Task: estimate the LDA result for VSiCSn [#25] (remark: not the ground state; doubtful: it includes the strain energy of another functional's geometry).
Answer: formation energy 0.69 eV/atom

Task: estimate the MACE-MPA-0 (machine-learned potential) result for epsilon-FeSi-type nickel monosilicide.
Answer: cell volume per atom 11.2 A^3/atom
Experiment gives NiSi (Pnma) a volume of 12.10 Å³/atom (diffraction).

Task: estimate the PET-MAD-S 1.6 (machine-learned potential) result for NbMo3C2N2 [#156].
Answer: elastic modulus C44 177.9 GPa, Hill-averaged Poisson ratio 0.241, speed of sound (longitudinal, polycrystalline) 7.534 km s⁻¹, S-wave velocity of the polycrystalline material 4.404 km s⁻¹ and Debye temperature from elastic constants 664.2 K

Q: What does PBE give for SnGeO4 [#65]?
A: The cell volume per atom is 11.3 A^3/atom.

Task: estimate the r²SCAN+D3(BJ) result for Li [Im-3m].
Answer: K0 14 GPa
Experiment gives it a bulk modulus of 11.6 GPa (experimental value quoted from Kittel's table).

Task: estimate the PET-OMat-S (machine-learned potential) result for the Fe-Mn-Ni compound FeMnNi [#42] (-1% uniaxial strain parallel to [100]).
Answer: elastic strain energy 0.274 meV/atom and uniaxial stress σ (positive in tension) -0.722 GPa

Q: What does PBE give for HfNbCrN3 [P3m1] (-1% uniaxial strain along [0001])?
A: The average DOS within approximately ±0.2 eV of the Fermi level is 0.347 states/eV per atom, the spin polarization around the Fermi energy is -6.35 % and the largest single-site spin moment (m_max) is 2.241 Bohr magnetons.

Task: estimate the r²SCAN result for MoFe2Al [I4/mmm].
Answer: net spin moment 0.00 μ_B/atom

Task: estimate the PBE result for the Hf-Zr compound HfZr [#166].
Answer: cell volume per atom 22.9 A^3/atom

Q: What does PBE give for YScAlN3 [P3m1]?
A: The Debye temperature from elastic constants is 719.3 K.

Q: What does r²SCAN give for wurtzite GaAs [P63mc] (-0.75% uniaxial strain along [11-20])?
A: The conduction-band effective mass is 0.06 m_e.
Experiment gives unstrained GaAs (phase not stated) an electron mass of 0.067 m_e (isotropic).

Task: estimate the TPSS result for the indium gallium aluminum arsenide InGa3Al2As6 [#156].
Answer: conduction-band effective mass 0.05 m_e

Q: What does EAM (force field) give for the Pt-Cu-Al compound PtCuAl3 [#164] (remark: doubtful: it relaxed to a cell whose proportions differ from the given one's by over 8%)?
A: The cell volume per atom is 15.9 A^3/atom.

Task: estimate the r²SCAN result for the indium gallium aluminum phosphide InGaAl2P4 [#6] (+1.5% uniaxial strain parallel to [010]).
Answer: cell volume per atom 21.8 A^3/atom

Task: estimate the PBEsol result for the calcium zinc oxide CaZnO2 [#156] ((0001) in-plane biaxial strain of +2%, no out-of-plane cell relaxation).
Answer: elastic strain energy 8.997 meV/atom and average in-plane normal stress (+ tensile, − compressive) 6.360 GPa

Task: estimate the TASK result for O3-potassium chromium disulfide ((0001) in-plane biaxial strain of -3.6%).
Answer: calculated energy band gap 1.69 eV

Q: What does PBEsol give for Cd5STe4 [#160] (+0.8% uniaxial strain parallel to [11-20])?
A: The elastic strain energy is 0.209 meV/atom and the uniaxial stress σ (positive in tension) is 0.322 GPa.

Task: estimate the GW (G0W0 from PBE) result for wurtzite aluminum arsenide [#186].
Answer: calculated energy band gap 2.36 eV
In the lab, AlAs (zincblende, F-43m) shows a band gap of 2.13 eV (300 K, indirect).

Task: estimate the PBEsol result for wurtzite magnesium telluride ((11-20) in-plane biaxial strain of +1%).
Answer: unit-cell parameter a 4.584 angstrom, c-axis lattice parameter 7.488 angstrom, density 3.740 g/cc, average distance from each atom to its closest neighbor 2.793 angstrom, shortest bond length from Mg to its first coordination sphere 2.793 angstrom and d_max from Mg to its first coordination shell 2.806 angstrom
Measurements on unstrained MgTe (wurtzite, P63mc) find a = 4.54, c = 7.39 Å (298 K) and a density of 3.85 g/cm³.

Task: estimate the PBEsol result for Sn3GeO8 [C2/m].
Answer: shortest bond length from Ge to its first coordination sphere 1.919 angstrom and d_max from Ge to its first coordination shell 1.943 angstrom

Q: What does SevenNet-0 (machine-learned potential) give for NaAuC2N2 [#148]?
A: The cell volume per atom is 18.6 A^3/atom.

Q: What does PBE give for CdS2 [Pa-3] (on the lattice of ZnS2)?
A: The softest optical mode frequency at q = 0 (negative if unstable) is 27.10 cm⁻¹.

Task: estimate the PBEsol+U result for the Gd-Ir compound GdIr3 [#221].
Answer: net spin moment 1.74 μ_B/atom

Task: estimate the LDA result for boron phosphide [#194] (remark: doubtful).
Answer: elastic modulus C44 9.00 GPa and Hill-averaged Poisson ratio 0.224
Experiment gives BP (F-43m) a Poisson's ratio of 0.15 (polycrystal, derived from nanoindentation modulus and X-ray bulk modulus).

Task: estimate the PBE result for SbGaN2 [#115].
Answer: average DOS within approximately ±0.2 eV of the Fermi level 0.358 states/eV per atom and average vF 3.963 10⁵ m/s

Q: What does PBE give for the zinc hafnium tin oxide Zn2HfSnO6 [#146] (remark: without LO-TO splitting)?
A: The highest Γ-point phonon frequency is 691 cm⁻¹.

Task: estimate the SevenNet-0 (machine-learned potential) result for tantalum(V) oxide [#59] ((001) in-plane biaxial strain of -2.4%).
Answer: cell volume per atom 13.8 A^3/atom
Measurements on unstrained Ta2O5 (Pmmm) find a volume of 12.73 Å³/atom (diffraction).

Q: What does LDA give for MnTe [P63/mmc] (+1.5% biaxial strain in the (11-20) plane, other dimensions held) (remark: doubtful)?
A: The average DOS within approximately ±0.2 eV of the Fermi level is 0.180 states/eV per atom.

Task: estimate the PET-OMAD-S (machine-learned potential) result for MgGeN2 [R3m] (+2% biaxial strain in the (0001) plane).
Answer: cell volume per atom 12.4 A^3/atom

Task: estimate the PBE result for gray antimony (Sb) (-1.5% uniaxial strain parallel to [1-100]).
Answer: calculated energy band gap 0.00 eV
In experiments on unstrained Sb (amorphous), the band gap is 0.1 eV.

Q: What does PBE give for Zr3Sn3N8 [Imm2]?
A: The cell volume per atom is 13.8 A^3/atom.

Q: What does LDA give for a nanosheet of vanadium tungsten selenide VWSe4 (remark: doubtful: the smearing may have much effect on the result)?
A: The net spin moment is 0.00 μ_B/atom.